First-principles data

r2SCAN0 gives BaI₆K₂Sr (space group R3, No. 146) (-1.5% biaxial strain in the (0001) plane, other dimensions held) a calculated energy band gap of 6.18 eV.
HSEsol gives SnSi5 (space group Cmc21) a calculated energy band gap of 0.75 eV.
HSE06 hybrid DFT gives AuPdZr₂ (space group P4/mmm, No. 123) a calculated energy band gap of 0.00 eV.
HISS gives AlNiSc₂ (space group Pmm2, No. 25) a calculated energy band gap of 0.00 eV.
HSE06 hybrid DFT predicts that Cl₂FRb (space group P4/mmm, No. 123) (-0.5% uniaxial strain along [100]) has a calculated energy band gap of 4.15 eV.
r2SCAN+rVV10 predicts that CaPt2B2C (space group I4/mmm) (on the lattice of SrPt2B2C) has a calculated energy band gap of 0.00 eV.
DD-r2SCANH predicts that Hf₃S₈Sr₂ (space group C2/m, No. 12) (at 2 GPa) has a calculated energy band gap of 3.01 eV.
HSE06 hybrid DFT gives open-framework silicon (Si24) (+0.5% biaxial strain in the (010) plane) a calculated energy band gap of 1.03 eV. Measurements on unstrained Si (open-framework Si24, Cmcm) find a band gap of 1.3 eV (quasidirect).
r2SCAN+rVV10+SOC predicts that C₄MgN₄S₄Zn (space group I4̄, No. 82) (remark: doubtful: it relaxed to a cell whose proportions differ from the given one's by over 8%) has a calculated energy band gap of 4.26 eV.
HSE06 hybrid DFT predicts that InLiP (space group P3̄m1, No. 164) has a calculated energy band gap of 1.00 eV.
r2SCANh predicts that ceria (cerium dioxide) has a calculated energy band gap of 3.09 eV. As measured, it has a band gap of 3.19 eV.
DFT-LDA gives Cu₂NiPt (space group Pmmm, No. 47) a calculated energy band gap of 0.00 eV.
HSE06+D3(BJ) gives SeTa₂ (space group P4/nmm, No. 129) (+1% biaxial strain in the (001) plane) a calculated energy band gap of 0.00 eV. As measured, unstrained SeTa2 (P4/nmm) has a band gap of 0 eV (a metal, no gap).
HSE06 hybrid DFT predicts that Be₂Br₃Cl₃Cs₂ (space group P1, No. 1) has a calculated energy band gap of 6.33 eV.
DFT (PBEsol) predicts that N₂Ti₃Zr (space group Imma, No. 74) (at 4 GPa) has a calculated energy band gap of 0.00 eV.
DFT-LDA gives kesterite-type Cu₂GeMnS₄ a calculated energy band gap of 0.64 eV. In experiments on Cu2GeMnS4 (Pmn21), the band gap is 2.21 eV.